DFT results

## Mo6AlPt [Pm-3, No. 200]
WC results
theoretical band gap Eg: 0.00 eV

## SnGe2Si3N8 [Pm], -2.4% biaxial strain in the (010) plane
HSE06@PBE results
theoretical band gap Eg: 3.87 eV

## Ca2SbPO6 [Fm-3m, No. 225]
HSE06@PBE results
theoretical band gap Eg: 2.89 eV

## NaZnBO3 [C2/c]
GGA-PBEsol results
theoretical band gap Eg: 3.00 eV

## 1T-SnSe2 [P-3m1]
HSE results
theoretical band gap Eg: 0.93 eV
experimental value: band gap = 1.2 eV (300 K, optical absorption)

## Ba2ZrTiO6 [I4mm, No. 107], on the lattice of Pb2ZrTiO6
LAK results
theoretical band gap Eg: 3.04 eV
experimental value: unstrained Ba2ZrTiO6 (alloy, Pm-3m): band gap = 3.3 eV (diffuse reflectance)

## h-BN [P63/mmc, No. 194]
HSE results
theoretical band gap Eg: 4.81 eV
experimental value: band gap = 5.9 eV (h-BN, approximate)

## Li2ClBr [P3m1, No. 156]
HSE results
theoretical band gap Eg: 6.39 eV

## HfZrSe4 [C2/m, No. 12], -3% uniaxial strain along [100]
LDA results
theoretical band gap Eg: 0.00 eV

## SnO2 [P6222, No. 180]
GW (G0W0 from PBEsol) results
theoretical band gap Eg: 3.72 eV
experimental value: SnO2 (phase not stated): band gap = 3.6 eV (bulk, approximate)

## SnCSi2Te8 [P3m1, No. 156]
revPBE+D3(BJ) results
theoretical band gap Eg: 0.00 eV

## Hf2ZrO6 [I4/mmm, No. 139], at 4 GPa
GLLB-SC results
theoretical band gap Eg: 6.46 eV

## Ag4FCl3 [P4/mmm, No. 123], +1% biaxial strain in the (110) plane
GGA-PBE results
theoretical band gap Eg: 0.61 eV

## NiAg2Al5 [Pmm2, No. 25]
PW91 results
theoretical band gap Eg: 0.00 eV

## Ta2NbP3 [P-3m1, No. 164]
rSCAN results
theoretical band gap Eg: 0.00 eV

## La2NiSnO6 [P21/c, No. 14]
r2SCANh results
theoretical band gap Eg: 3.95 eV